Simulation summary

At the HSE06 level, FeSeO4 [Cmcm] (remark: not the ground state) shows a net spin moment of 0.3 μB/atom.

At the PBE level, Nb₂S₃Se [P6̄m2] (15% unlike-species pairs, P6̄m2 ordering) (remark: doubtful: it includes the strain energy of another functional's geometry) shows an enthalpy of formation of -1.0 eV/atom.

At the LDA level, CaSnZnO₃ [P4mm] shows an average volume per atom of 15 Å³/atom.

At the r2SCAN level, HfCO4 [Pmmm] (at 5 GPa) (remark: doubtful) shows a DOS within ~0.4 eV of E_F of 0.202 states/eV per atom.

At the PBE+D3 level, Al₂PAs [R3m] shows a hole effective mass (harmonic mean over directions) of 0.282 m₀, a Hill-averaged shear modulus G_H of 44.55 GPa, a Young's modulus (Voigt–Reuss–Hill average) of 112.0 GPa, an elastic stiffness constant C11 of 144.7 GPa and an elastic stiffness constant C12 of 47.31 GPa.

At the LDA level, K₂Ca₂AsBi [P4mm] shows an electron effective mass of 0.21 m₀.

At the PBEsol level, LiCaIn₂ [F4̄3m] (remark: without LO-TO splitting) shows a highest Γ-point phonon frequency of 266 cm^-1.

At the LDA level, Li₂ClI [R3̄m] ((101̄0) biaxial strain, ε_∥ = -3.6%, ε_⊥ = 0) (remark: without LO-TO splitting) shows a highest Γ-point phonon frequency of 382 cm^-1.

Experimentally, SnS (Pnma) has a volume of 24.54 Å³/atom (diffraction). At the LDA level, α-stannous sulfide shows an average volume per atom of 23 Å³/atom.

At the PBEsol level, Cd₃S₂Se [Cm] shows a hole effective mass (harmonic mean over directions) of 0.258 m₀.

According to PBE, B₂AsSb [P4̄m2] (+2% isotropic strain within the (001) plane) has a lattice parameter a of 3.632 angstrom, a cell length c of 5.005 angstrom, a ρ of 5.490 g/cc, a ⟨d_NN⟩ of 2.180 angstrom, a d_min(Sb–first shell) of 2.261 angstrom and a distance from antimony to the furthest atom in its first coordination sphere of 2.261 angstrom.

According to PET-MAD-S 1.6+D3(BJ) (machine-learned potential), B1 zinc monoxide (-0.5% isotropic strain within the (001) plane) has a lowest optical phonon frequency at Γ (imaginary shown as negative) of 251.4 cm^-1.

At the RPBE level, a two-dimensional crystal of ZrSe₂ (zirconium(IV) selenide) shows an EA of 5.0 eV.

At the LAK level, Co₆PdNi [Pm] (-4.5% isotropic strain within the (001) plane) shows a net spin moment of 1.5 μB/atom.

At the RPBE level, NbAl2 [P6222] shows an average volume per atom of 17 Å³/atom.

At the r2SCAN level, Ti2NbVN4 [C2/m] (+0.8% biaxial strain in the (100) plane) shows a lattice parameter a of 9.965 angstrom, a cell length b of 3.030 angstrom, a cell length c of 5.249 angstrom, a ρ of 6.293 g/cc, a ⟨d_NN⟩ of 2.075 angstrom and a d_min(Nb–first shell) of 2.148 angstrom.

According to PBE+U, FeMn₂SO₇ [Cm] has a net spin moment of 1.3 μB/atom.

According to PET-MAD-S 1.6 (machine-learned potential), Y₂Sc₃N₅ [C2/m] (-1.5% isotropic strain within the (001) plane) has a strain energy of 7.290 meV/atom and a direction-averaged in-plane stress σ_ip (positive for tension) of -6.333 GPa.

According to PBE, BaCu3Ga4 [P4/mmm] has a lattice parameter a of 4.333 angstrom, a cell length c of 8.256 angstrom, a ρ of 6.501 g/cc, a ⟨d_NN⟩ of 2.669 angstrom, a d_min(Ga–first shell) of 2.569 angstrom and a distance from gallium to the furthest atom in its first coordination sphere of 3.064 angstrom.

According to PBEsol, GeSi₂ [Imma] (P = 4.5 GPa) has an average volume per atom of 20 Å³/atom.

At the PBEsol level, AuCu₅Sn₆ [P3̄m1] ([0001] axis strained uniaxially by -0.75%) shows an average volume per atom of 19 Å³/atom.

According to PET-MAD-S 1.6 (machine-learned potential), SiSn [P6₃mc] has an energy per atom referenced to the Cm structure of 32.23 meV/atom.

At the PBEsol level, NbOsO₄ [Cmmm] ([100] axis strained uniaxially by +1%) shows a DOS within ~0.2 eV of E_F of 0.513 states/eV per atom.

According to SevenNet-0 (machine-learned potential), ZnSnO₂ [Pm] (+1.5% isotropic strain within the (001) plane) has a strain energy of 1.407 meV/atom and a direction-averaged in-plane stress σ_ip (positive for tension) of 0.945 GPa.

According to mBJ, Li₂TaNbO₆ [R3̄] (+2% isotropic strain within the (0001) plane) has a hole effective mass (harmonic mean over directions) of 2.586 m₀.

When Au3Zn (Cmce) is measured, the volume is 16.26 Å³/atom (diffraction). At the LDA level, Au₃Zn [Pm3̄m] shows an average volume per atom of 16 Å³/atom.

At the MACE-MPA-0 (machine-learned potential) level, Ge₂Si₃C₃Sn₂ [P3m1] shows an average volume per atom of 17 Å³/atom.

At the LDA level, V₂WMoS₈ [Pmm2] (-0.75% isotropic strain within the (010) plane) shows an average volume per atom of 16 Å³/atom.

According to PBE, ScAuZn [Cmcm] (remark: doubtful: it includes the strain energy of another functional's geometry) has an enthalpy of formation of -0.6 eV/atom.

At the SevenNet-0 (machine-learned potential) level, Lu₃InS₄ [Pm3̄m] shows a longitudinal sound speed in the polycrystalline material of 3.656 km/s, a polycrystalline shear wave velocity of 1.550 km/s and a Debye temperature derived from elastic moduli of 190.7 K.

At the PBE+D3(BJ) level, WMoSSe₃ [P3m1] shows an average volume per atom of 19 Å³/atom.

Experiment gives ZnF2 (P42/mnm) a shear modulus of 39.4 GPa. Experiment gives ZnF2 (rutile, P42/mnm) a Poisson's ratio of 0.334 (296 K, Hill average from single-crystal elastic constants, ultrasonic pulse), a longitudinal speed of sound of 5.643 km/s (296 K, isotropic Hill average from single-crystal elastic constants, ultrasonic pulse), a transverse speed of sound of 2.82 km/s (296 K, isotropic Hill average from single-crystal elastic constants, ultrasonic pulse) and a Debye temperature of 416.7 K (296 K, from elastic constants, from Hill average sound velocities at room temperature, ultrasonic pulse). At the PBEsol level, ZnF2 [Pbcn] shows a Hill-averaged shear modulus G_H of 33.04 GPa, a Young's modulus (Voigt–Reuss–Hill average) of 89.63 GPa, a Poisson's ratio from the Hill-averaged bulk and shear moduli of 0.356, a longitudinal sound speed in the polycrystalline material of 5.429 km/s, a polycrystalline shear wave velocity of 2.565 km/s and a Debye temperature derived from elastic moduli of 381.9 K.